Calculations on zinc-blende TaN with optB86b-vdW yield an atomic volume of 13.3 Å^3/atom. Experimentally, TaN (P6/mmm) has a volume of 11.28 Å³/atom (diffraction).

Calculations on La2YLuO6 [P3m1] ((0001) plane strained biaxially by -2.25%) with PBE yield an energy relative to the unstrained structure of 12.99 meV/atom and a ⟨σ_∥⟩ (tension positive) of -6.230 GPa.

Calculations on HfSn2SiO8 [Cmm2] with r2SCAN (remark: doubtful: it includes the strain energy of another functional's geometry) yield an enthalpy of formation of -2.59 eV/atom.

Calculations on WMo3Te8 [Imm2] (under uniaxial strain of +1% in the [100] direction) with r²SCAN+rVV10 (remark: doubtful: the k-points may have missed a band edge, or a crossing of bands) yield a calculated energy gap of 0.83 eV.